First-principles data

[SCAN] α-Ga2O3 (R-3c, #167): computed minimum vertical band gap = 3.609 eV; vs lab value: smallest direct gap 5.3 eV (α (corundum))
[PBE0@PBE] S1 Se3 Sn2 (P21/m, #11): computed minimum vertical band gap = 2.036 eV
[GGA-PBE] CdHgTe2, (11-20) film, about 7 Å thick ({110} on the underlying cubic axes), with S for the outermost Te: computed minimum vertical band gap = 0.597 eV
[PBE+D3(BJ)] Hf1 Se8 Sn3 (P-3m1, #164), 2D sheet, 2-layer stack: computed minimum vertical band gap = 0.355 eV
[GGA-PBEsol] Al1 N2 Sc1, (11-20) thin film, ~8 Å thick ({110} of the parent cubic lattice): computed minimum vertical band gap = 0.828 eV
[LDA] Hf4ZrSe10 (C2/m): computed minimum vertical band gap = 0.447 eV
[GGA-PBE] Ba1 S1 Se1 (Cc, #9), (0 1 0) surface plane, slab thickness = 9.9 Å: computed minimum vertical band gap = 1.241 eV
[SCAN] Ge1 Si2 (P-3m1, #164), (11-20) surface plane, 7.8-Å-thick slab passivated with hydrogen: computed minimum vertical band gap = 1.438 eV
[PBE+D3(BJ)] Hg2 Se1 Te1 (P3m1, #156), (11-20) surface plane, slab thickness = 4.5 Å: computed minimum vertical band gap = 1.821 eV
[HSE06@PBE] orthorhombic SnSe (Pnma, #62), 2D sheet, 2-layer stack: computed minimum vertical band gap = 1.477 eV; vs lab value: bulk SnSe (orthorhombic layered, Pnma): smallest direct gap 1.06 eV (single crystal, 300 K, spectroscopic ellipsometry)
[HSE06@PBE] monoclinic ZnWO4, (0 0 1) surface plane, slab thickness = 9.9 Å: computed minimum vertical band gap = 4.956 eV
[HSE06] Na3VO4 (I-42m), (100) surface, 12.5 Å film: computed minimum vertical band gap = 3.873 eV
[HSE06@PBE] As1 Ga1 In1 P1 (Pmc21, #26): computed minimum vertical band gap = 0.995 eV
[GGA-PBEsol] tetragonal γ-LiAlO2, (0 0 1) surface plane, slab thickness = 7.8 Å: computed minimum vertical band gap = 3.786 eV
[r²SCAN+rVV10] Cl2 Zn1 (R-3m, #166), 2D sheet, 2-layer stack: computed minimum vertical band gap = 5.089 eV
[HSE06@PBE] Al1 F4 K1 (I-4m2, #119): computed minimum vertical band gap = 8.592 eV